According to DFT-HSE06, ZnBaOSe (Cmcm, no. 63) has a theoretical direct band gap of 2.96 eV, a theoretical energy gap including spin-orbit interaction of 2.91 eV, a mass density of 5.89 g/cm^3 and an E_hull (compound itself excluded from the hull) of 45 meV/atom.

According to DFT-HSE06, Ge7Si25 (P1) has a theoretical direct band gap of 1.19 eV.

At the HSE06+D3 level, RbPbI3 (Pnma) shows a theoretical direct band gap of 3.18 eV, a mass density of 5.50 g/cm^3 and an E_hull (compound itself excluded from the hull) of -11 meV/atom.

At the DFT-r2SCAN level, fluorite-type strontium chloride (Fm-3m, no. 225) shows a theoretical direct band gap of 6.00 eV. In the lab, it shows a band gap of 7.5 eV (Cl K and L2).

At the DFT-HSE06 level, tetragonal strontium dicarbide shows a theoretical direct band gap of 3.82 eV, a mass density of 3.24 g/cm^3 and an E_hull (compound itself excluded from the hull) of 20 meV/atom. In experiments on it, the density is 3.19 g/cm³ (pycnometry).

According to DFT-r2SCAN, scheelite-type silver pertechnetate (I41/a, no. 88) has a theoretical direct band gap of 1.90 eV and a theoretical energy gap including spin-orbit interaction of 1.67 eV.

At the r2SCANh level, Rb2ThMo3O12 (C2/c) shows a theoretical direct band gap of 4.91 eV, a theoretical energy gap including spin-orbit interaction of 4.90 eV, a mass density of 4.95 g/cm^3 and an E_hull (compound itself excluded from the hull) of -6 meV/atom. As measured, Rb2ThMo3O12 (monoclinic) has a density of 4.99 g/cm³ (single crystal).

According to DFT-HSE06, LaAgZnAs2 (lanthanum silver zinc arsenide) (P2/m, no. 10) has a theoretical direct band gap of 0.80 eV.

At the DFT-HSE06 level, Sr3Ta2O8 (C2/c) shows a theoretical direct band gap of 5.67 eV, a mass density of 6.28 g/cm^3 and an E_hull (compound itself excluded from the hull) of 48 meV/atom.

At the DFT-HSE06 level, TmLiSiO4 (Pnma, no. 62) (remark: 4f levels left out) shows a theoretical direct band gap of 6.76 eV and a theoretical energy gap including spin-orbit interaction of 6.73 eV.

According to DFT-HSE06, zircon-type erbium orthovanadate (remark: 4f levels left out) has a theoretical direct band gap of 4.48 eV.

At the DFT-HSE06 level, silver tetrathiophosphate (Pmn21, no. 31) shows a theoretical direct band gap of 2.21 eV, a theoretical energy gap including spin-orbit interaction of 2.20 eV, a mass density of 4.56 g/cm^3 and an E_hull (compound itself excluded from the hull) of -30 meV/atom. When it is measured, the optical gap is 2.43 eV (at room temperature, by diffuse reflectance) and the band gap is 2.43 eV (powder, diffuse reflectance).